GGA-PBEsol gives Hg4SeTeS2 (space group Pmm2) an average nearest-neighbor distance around S (CN = 4) of 2.578 Å. PBE+D3 gives the Si_B defect in Al₅BN₆ (space group #146) (1-in-4 replacement) (remark: doubtful: it includes the strain energy of another functional's geometry) a ΔE_sub of 1.32 eV. PET-OMat-S (machine-learned potential) predicts that the Vac_W⁰ defect (site 3 of 4) in VW₄Ge₃Si₇ (space group #8) (relative to the pure elements, supercell of 30 atoms) has an E_form of 3.26 eV. RPBE gives Zn3Sb2P4 (space group P-43m) a density of states within about 0.4 eV of the Fermi energy of 0.215 states/eV per atom. r²SCAN gives a (0001) slab of Mn₃Sn (space group #194) (8.6-Å-thick slab) (remark: doubtful: it includes the strain energy of another functional's geometry) a surface energy γ of 0.94 J/m2. PBE+D3(BJ) gives As₂Te₃ (space group #12) an average volume per atom of 27.4 Å³/atom. In experiments on it, the volume is 28.45 Å³/atom (diffraction). SevenNet-l3i5 (machine-learned potential) gives the V_Sn⁰ defect in Mg₂SnS₃ (space group #71) (relative to the pure elements, supercell of 30 atoms) an E_form of -0.12 eV. revPBE gives B₃N₂P (space group #8) a theoretical largest energy gap near the Fermi level of 1.229 eV and a theoretical energy separation between the highest filled and lowest empty states of 1.229 eV. GGA-PBE predicts that Ta₂C (space group #162) has a density of states within about 0.4 eV of the Fermi energy of 0.388 states/eV per atom, a G_VRH of 142.6 GPa, a polycrystalline Young's modulus (Hill) of 363.6 GPa, an elastic stiffness constant C11 of 448.4 GPa, an elastic stiffness constant C12 of 182.5 GPa and an elastic stiffness constant C13 of 169.3 GPa. LDA gives In₂TeS₂ (space group #44) an average volume per atom of 27.4 Å³/atom. Tersoff (force field) gives a (110) slab of GaAs (16.1-Å-thick slab) a surface energy γ of 0.92 J/m2. Experimentally, the (110) surface of GaAs (F-43m) has a surface energy of 0.86 J/m² (zinc-blende, (110) face). GGA-PBE gives a 2D sheet of PbSe (space group #63) (3 monolayers) an electron affinity (EA) of 3.32 eV. Measurements on PbSe (Fm-3m) find an electron affinity of 4.2 eV. GGA-PBE predicts that the (001) surface of α-cristobalite SiO2 (space group P41212) (7.1 Å film) has a valence band maximum below the vacuum level of 8.09 eV. When SiO2 (amorphous) is measured, the ionisation energy is 9.4 eV. GGA-PBEsol predicts that a (0001) slab of TaGeSi (space group #153) (6.6-Å-thick slab) has a surface energy γ of 2.30 J/m2. HSE06@PBE predicts that rutile SnO₂ (space group #136) has a theoretical direct gap E_g,dir of 2.696 eV. As measured, it has a band gap of 3.6 eV (rutile, direct, low temperature). GGA-PBEsol gives Al₃AsPSb (space group #20) an orientationally averaged effective hole mass (harmonic average) of 0.243 m₀, a G_VRH of 36.38 GPa, a polycrystalline Young's modulus (Hill) of 92.83 GPa, a highest zone-center phonon frequency of the computed cell of 401.8 1/cm, a mixing energy relative to Al₃As₂Sb and Al₃P₂Sb in the I4̄m2 structure of 0.262 meV atom⁻¹ and a ν_H of 0.276.